Computed values

With PET-OMat-S (machine-learned potential), we obtain for ordered MgS0.5Se0.5 (P3m1) (remark: without LO-TO splitting) a highest zone-center phonon of 320 cm⁻¹.

Calculations on ordered Si0.5Sn0.5 (Pmma) (+1.5% biaxial strain in the (001) plane) with PET-MAD-S 1.6 (machine-learned potential) (remark: without LO-TO splitting) yield a highest zone-center phonon of 412 cm⁻¹.

Calculations on Hf3Si3N8 (C2) with MACE-MPA-0 (machine-learned potential) (remark: without LO-TO splitting) yield a highest zone-center phonon of 856 cm⁻¹.

With SevenNet-0 (machine-learned potential), we obtain for ZnMgAsF (P3m1) (at 2 GPa) (remark: without LO-TO splitting) a highest zone-center phonon of 290 cm⁻¹.

With DFT-PBE, we obtain for GaInO3 (P63/mmc) (remark: without LO-TO splitting) a highest zone-center phonon of 624 cm⁻¹.

Calculations on AlIrRuTi (P4mm) (+1.5% uniaxial strain along [001]) with PET-MAD-S 1.6 (machine-learned potential) (remark: without LO-TO splitting) yield a highest zone-center phonon of 410 cm⁻¹.

Experiment gives ZnS (F-43m) a highest zone-centre phonon of 277 cm⁻¹ (Raman scattering at room temperature). Calculations on 2H-ZnS with DFT-r2SCAN (remark: without LO-TO splitting) yield a highest zone-center phonon of 343 cm⁻¹.

With PET-OMat-S (machine-learned potential), we obtain for Al2AgNi2 (R-3m) (remark: without LO-TO splitting) a highest zone-center phonon of 326 cm⁻¹.

Calculations on ordered Ga0.75In0.25Sb (P3m1) with DFT-PBEsol (remark: without LO-TO splitting) yield a highest zone-center phonon of 210 cm⁻¹.

Calculations on a nanosheet of MoSeTe (+2.4% biaxial strain in its plane) with DFT-PBEsol (remark: without LO-TO splitting) yield a highest zone-center phonon of 319 cm⁻¹.

With GFN1-xTB (tight binding), we obtain for ordered Ga0.75Al0.25Sb0.25As0.75 (Pm) (remark: without LO-TO splitting) a highest zone-center phonon of 335 cm⁻¹.

With PET-MAD-S 1.6 (machine-learned potential), we obtain for LuZn3PAs2 (P-6m2) (remark: without LO-TO splitting) a highest zone-center phonon of 364 cm⁻¹.

In experiments on unstrained Li2O (antifluorite, Fm-3m), the highest zone-centre phonon is 520 cm⁻¹ (powder, Raman spectroscopy). With rigid-ion Morse (force field), we obtain for antifluorite Li2O (+3.6% biaxial strain in the (001) plane) (remark: without LO-TO splitting) a highest zone-center phonon of 513 cm⁻¹.

Calculations on Pd3CoB4 (Pm) with PET-OMat-S (machine-learned potential) (remark: without LO-TO splitting) yield a highest zone-center phonon of 1006 cm⁻¹.

Calculations on Co4Ni3Cu (Pmmm) with PET-OMat-S (machine-learned potential) (remark: without LO-TO splitting) yield a highest zone-center phonon of 268 cm⁻¹.

Calculations on Pd2BaSb2 (P4/mmm) with PET-OMat-S (machine-learned potential) (remark: without LO-TO splitting) yield a highest zone-center phonon of 174 cm⁻¹.

Calculations on Lu2TaNbO8 (C2) with MACE-MPA-0 (machine-learned potential) (remark: without LO-TO splitting) yield a highest zone-center phonon of 789 cm⁻¹.

Calculations on half-Heusler CoTiAs (F-43m) (at 2.5 GPa) with DFT-PBEsol (remark: without LO-TO splitting) yield a highest zone-center phonon of 302 cm⁻¹.

In the lab, unstrained SiO2 (P42/mnm) shows a highest zone-centre phonon of 966.2 cm⁻¹ (Raman). With DFT-PBE, we obtain for SiO2 (P6222) (+2.4% biaxial strain in the (0001) plane) (remark: without LO-TO splitting) a highest zone-center phonon of 1136 cm⁻¹.

Calculations on PdPtTi2Si4 (Pm) with MACE-MPA-0 (machine-learned potential) (remark: doubtful: it relaxed to a cell whose proportions differ from the given one's by over 8%; without LO-TO splitting) yield a highest zone-center phonon of 326 cm⁻¹.

Calculations on In2Cu (Fm-3m) (+1.6% uniaxial strain along [001]) with DFT (LDA) (remark: without LO-TO splitting) yield a highest zone-center phonon of 163 cm⁻¹.

With DFT (LDA), we obtain for Pb3CGe2 (P3m1) (remark: without LO-TO splitting) a highest zone-center phonon of 484 cm⁻¹.

Calculations on ordered Zr0.5Ti0.5N (P4/mmm) (-0.8% biaxial strain in the (001) plane) with PET-OMAD-S (machine-learned potential) (remark: without LO-TO splitting) yield a highest zone-center phonon of 601 cm⁻¹.

With MEAM (force field), we obtain for TiN (-2.4% uniaxial strain along [111]) (remark: without LO-TO splitting) a highest zone-center phonon of 486 cm⁻¹.

Calculations on SnRu2PbO6 (P4/mmm) with MACE-MPA-0 (machine-learned potential) (remark: without LO-TO splitting) yield a highest zone-center phonon of 612 cm⁻¹.

With rVV10, we obtain for GeBiSbSe4 (R3m) (remark: without LO-TO splitting) a highest zone-center phonon of 194 cm⁻¹.

With PET-OMat-S (machine-learned potential), we obtain for Nb2CN (P-3m1) (+1% biaxial strain in the (0001) plane) (remark: without LO-TO splitting) a highest zone-center phonon of 681 cm⁻¹.

With DFT-PBE, we obtain for TaPb2LaO6 (P4/mmm) (remark: without LO-TO splitting) a highest zone-center phonon of 791 cm⁻¹.

With DFT-PBE, we obtain for Zr2CN (P-3m1) (remark: without LO-TO splitting) a highest zone-center phonon of 666 cm⁻¹.

Experiment gives BAs (F-43m) a highest zone-centre phonon of 697.7 cm⁻¹ (zinc blende, single crystal, Raman spectroscopy). With LAK, we obtain for cubic BAs (F-43m) (remark: without LO-TO splitting) a highest zone-center phonon of 702 cm⁻¹.

With SevenNet-l3i5 (machine-learned potential), we obtain for PdPt2Co9 (P4/mmm) (remark: without LO-TO splitting) a highest zone-center phonon of 247 cm⁻¹.

Calculations on YBr (P-3m1) (on the lattice of YI) with rVV10 (remark: without LO-TO splitting) yield a highest zone-center phonon of 202 cm⁻¹.